Computed values

At the rigid-ion Morse (force field) level, TiNi4GeO8 (F-43m) ((111) plane strained biaxially by +1.5%) shows an average volume per atom of 10.6 A^3/atom.
At the MEAM (force field) level, PdNi (R-3m) shows an average volume per atom of 13.2 A^3/atom.
According to PET-OMat-S (machine-learned potential), Cd2BVO6 (R3) has an average volume per atom of 11.8 A^3/atom.
At the PET-MAD-S 1.6 (machine-learned potential) level, ThTi2O6 (C2/c) (-0.5% uniaxial strain along [010]) shows an average volume per atom of 12.1 A^3/atom. In experiments on unstrained ThTi2O6 (C2/c), the volume is 12.07 Å³/atom (diffraction).
At the DFT (PBE) level, β-Sn (I41/amd) shows an average volume per atom of 28.4 A^3/atom. In the lab, it shows a volume of 27.06 Å³/atom (298 K, diffraction).
At the DFT (PBEsol) level, tantalum pentoxide (Pmm2) shows an average volume per atom of 12.4 A^3/atom. Experimentally, Ta2O5 (Pmmm) has a volume of 12.73 Å³/atom (diffraction).
According to r2SCAN meta-GGA, Cr2ThB6 (Immm) (-3% axial strain in the [001] direction) has an average volume per atom of 9.3 A^3/atom. In experiments on unstrained Cr2ThB6 (Immm), the volume is 9.67 Å³/atom (diffraction).
According to SevenNet-0 (machine-learned potential), ordered NiSi0.25Ge0.75 (Pm) (+1% axial strain in the [100] direction) has an average volume per atom of 13.3 A^3/atom.